First-principles data

HSE06+D3 predicts that Ga2SnTe in I-42d has a net spin moment of 0.00 μB/atom.
Experiment gives NaLaMgWO6 (C2/m) a volume of 12.05 Å³/atom (diffraction). DFT-HSE06 predicts that NaLaMgWO6 in C2/m has a cell volume per atom of 12.0 Å3/atom.
derived from HSE06, and from the study of doping limits (r2SCAN, against HSE06's band edges) predicts that B4C in Cm has an energy difference between the n-type and p-type doping limits of 2.05 eV.
r2SCAN+rVV10 predicts that Hf3Cu2 in P42/mnm (spin-unpolarized) has a theoretical band-gap energy of 0.00 eV.
r2SCANh gives AgCu15Mo8O32 in C2 a net spin moment of 0.00 μB/atom.
DFT-r2SCAN gives Rb2NiAuO4 in Amm2 a modulus of elasticity in shear of 15 GPa and a Young's modulus of 39 GPa.
r2SCANh gives Ba4HgSn11O16 in Pm a theoretical band-gap energy of 1.79 eV.
r2SCAN+rVV10 gives Ca3Bi2Sb in P63/mcm an elongation of the equilibrium crystal habit of 1, a flatness of the Wulff polyhedron of 1.05, a relative area of the most exposed facet family in the Wulff construction of 57 %, an average surface energy of the equilibrium crystal shape of 0.63 J/m2, a 5 nm particle formation energy of -0.814 eV atom⁻¹ and a sphericity (Wulff construction) of 0.93.
the study of doping limits (r2SCAN+rVV10, against HSE06's band edges) predicts that RbBC4N4 in I41/a has a depth of the n-type pinning level below the bottom of the conduction band of 1.60 eV.
DFT-r2SCAN gives BaCu2SnS4 in P3121 (remark: another defect is cheaper) a formation energy E_f of the most favorable swap defect between two different elements of 1.83 eV.
DFT-r2SCAN gives Fe3Ni4 in I4/mmm a largest atomic magnetic moment of 3.10 μB, a magnetization of 1.69 T, an absolute spin polarisation at the Fermi level of 62 % and a FM stabilisation energy against the most favourable competing order of 8 meV per magnetic atom.
DFT-r2SCAN predicts that Nb2VC2(11-1) surface in C2/c has a work function of 3.60 eV.
DFT-r2SCAN predicts that Sc3BO6 in Cmc21 has a calculated density of 3.98 g/cm^3, an E_hull (compound itself excluded from the hull) of 56 meV per atom and a cohesive energy of 7.04 eV atom⁻¹.
the study of a defect in HSE06 (with r2SCAN+rVV10's lattice and size correction) predicts that interstitial Ni (Ni_{i}) in MgHg2S3 in Imm2 has a HSE06 ionization energy of the deepest defect level, measured from the nearer band edge of 0.72 eV.
r2SCAN+rVV10 gives Cs4InBi3 in P21/c (spin-unpolarized) a calculated density of 5.94 g/cm^3 and a cohesive energy of 2.16 eV atom⁻¹.
r2SCAN+rVV10 predicts that CaAg2Se2 in P-3m1 has a bulk modulus of 60 GPa.
DFT-r2SCAN predicts that anti-Ruddlesden-Popper Sr4P2O has a ΔH_f of -1.78 eV atom⁻¹.
r2SCAN+rVV10 predicts that MgCN2 in R-3m has a smallest principal effective mass of holes of 1.40 m_e, a largest principal effective mass of holes of 1.66 m_e, an energy separation between the VBM and the opposite-spin valence band edge of 0.00 eV and a separation ΔE between the top valence band and the next lower band at the hole band edge of 0.00 eV.
Measurements on ZrAs (P63/mmc) find a volume of 20.16 Å³/atom (diffraction). r2SCAN+rVV10 gives ZrAs in Fm-3m (spin-unpolarized) a cell volume per atom of 20.2 Å3/atom.
DFT-r2SCAN predicts that a dilute Ge solute in TiNb5C6 in C2/m has an E_sol(Ge) of 3.53 eV, a ΔH_sol(Ge) at saturation of 3.53 eV and a change in crystal volume on incorporating a single germanium impurity of 1.7 Å³.
DFT-r2SCAN predicts that a F interstitial (F_{i}) in Sr2Fe2OSe2F2 in I4/mmm has a F binding energy (one added atom) of 2.19 eV, a V(host + one F atom) − V(host) of 16.9 Å³ and a difference in total cell magnetic moment (with minus without one interstitial F atom) of 1 μB.
DFT-r2SCAN predicts that the (211) surface of BaPdGe3 in I4mm has a surface formation energy of 0.82 J/m2.
r2SCANh gives Mg15CdSn16O48 in R3 a net spin moment of 0.00 μB/atom.
DFT-r2SCAN predicts that HgCdO2 in C2/m has a clamped-ion permittivity ε_∞ computed with the r2SCAN functional of 5.13.